Calculated properties

Pt4Ag3 (space group I4/mmm)
functional: PET-OMat-S (machine-learned potential)
atomic volume: 16 Å³ per atom

Sr4Te3 (space group R-3m), uniaxial strain ε = -2% along [11-20]
functional: B3LYP
atomic volume: 42 Å³ per atom

TiCu2Ga (space group Fm-3m)
functional: r²SCAN+SOC
atomic volume: 13 Å³ per atom

MgHgSe2 (space group I-42d), +1% uniaxial strain along [001]
functional: DFT-PBEsol
atomic volume: 27 Å³ per atom

Y2IrSi (space group Amm2)
functional: DFT (r2SCAN)
atomic volume: 22 Å³ per atom

Ag3SeF (space group R3)
functional: DFT (r2SCAN)
atomic volume: 20 Å³ per atom

NiPbO3 (space group R-3)
functional: HISS
remark: doubtful: it relaxed to a cell whose proportions differ from the given one's by over 8%
atomic volume: 16 Å³ per atom

wolframite-type gallium tantalate, biaxial ε∥ = +1.2%, (001) plane
functional: B3LYP
atomic volume: 11 Å³ per atom

CaHfN2 (space group R-3m)
functional: DFT (r2SCAN)
atomic volume: 13 Å³ per atom

Pb2CdSnTe4 (space group R3m), uniaxial strain ε = +2% along [0001]
functional: DFT (LDA)
atomic volume: 30 Å³ per atom

Mg2SiO4 (space group P-3m1), +3.6% uniaxial strain along [11-20]
functional: PET-OMat-S (machine-learned potential)
atomic volume: 11 Å³ per atom
experiment: unstrained Mg2SiO4 (Pnma): volume = 10.34 Å³/atom (296 K, diffraction)

ScLiZnAl (space group F-43m)
functional: rSCAN
atomic volume: 16 Å³ per atom

ordered Ga0.75Al0.25As0.25Sb0.75 (space group Pmm2)
functional: HISS+SOC
atomic volume: 27 Å³ per atom

CoSnSi (space group P2_1/m)
functional: DFT-PBEsol
atomic volume: 15 Å³ per atom

Ti3Mo2Cu (space group P4/mmm)
functional: DFT-PBEsol
atomic volume: 15 Å³ per atom

ordered Sc0.75Ga0.25N (space group I4/mmm), at 7.5 GPa
functional: DFT (r2SCAN)
atomic volume: 11 Å³ per atom

Hg4Bi7Sb (space group P3m1)
functional: mBEEF
atomic volume: 32 Å³ per atom

NiAs-type PtSn
functional: DFT (LDA)
atomic volume: 20 Å³ per atom
experiment: volume = 19.81 Å³/atom (diffraction)

PbSi3C6 (space group Cm), at 10 GPa
functional: hybrid DFT (HSE06)
atomic volume: 10 Å³ per atom

Hf2InN (space group P63/mmc), +3% biaxial strain in the (11-20) plane
functional: DFT-PBEsol
atomic volume: 17 Å³ per atom

BeZn3Se4 (space group P-43m)
functional: PBEsol+D3
atomic volume: 20 Å³ per atom

Ca5VO6 (space group C2/m), uniaxial strain ε = -2% along [010]
functional: hybrid DFT (HSE06)
remark: not the ground state
atomic volume: 13 Å³ per atom

ordered ScBr2I0.5Cl0.5 (space group Cm)
functional: HSE06+D3
atomic volume: 33 Å³ per atom

Cs2TlTaSe4 (space group I-42m)
functional: TM
atomic volume: 36 Å³ per atom